DFT results

Task: estimate the HSE06+D3 result for CdGaSbS [R3m].
Answer: volume 26 Å³ per atom

Q: What does r2SCAN give for an orthorhombic Cu9Ag(001) slab [Pmmm, orthorhombic]?
A: The work function is 4.3 eV.

Q: What does r2SCAN give for an orthorhombic La5Al2(101) slab [Ibam, orthorhombic]?
A: The surface energy is 0.8 J/m².

Q: What does r2SCAN give for hexagonal BaAgBi [P63/mmc, hexagonal]?
A: The volume is 34 Å³ per atom.
In the lab, it shows a volume of 32.39 Å³/atom (diffraction).

Q: What does r2SCAN+U give for Ho3CoO6 [Cmc21]?
A: The volume is 13 Å³ per atom.

Task: estimate the r2SCAN+rVV10 result for the (10-17) surface of KV2Te3 [R-3m].
Answer: surface energy 0.6 J/m²

Task: estimate the r2SCAN result for an orthorhombic KPd5Sb3(001) slab [Cmcm, orthorhombic].
Answer: surface energy 0.7 J/m²

Task: estimate the HSE06+D3 result for tetragonal ordered In0.875Ga0.125As [P-4m2, tetragonal].
Answer: volume 27 Å³ per atom

Task: estimate the r2SCAN+rVV10 result for Sr2Mg2P3 [C2/m].
Answer: shear modulus 40 GPa and Young's modulus 98 GPa

Task: estimate the r2SCAN result for triclinic Zn16NbSi15O48 [P1, triclinic].
Answer: density 4.33 g/cm³, energy above competing phases 52 meV/atom and cohesive energy 5.39 eV/atom

Q: What does HSE06+D3 give for ZrSe2S [P21/m]?
A: The calculated least direct gap is 1.18 eV, the calculated band gap with spin-orbit coupling is 1.05 eV, the density is 5.48 g/cm³ and the energy above competing phases is -13 meV/atom.

Task: estimate the r2SCAN result for orthorhombic ZrRhSi [Pnma, orthorhombic].
Answer: volume 16 Å³ per atom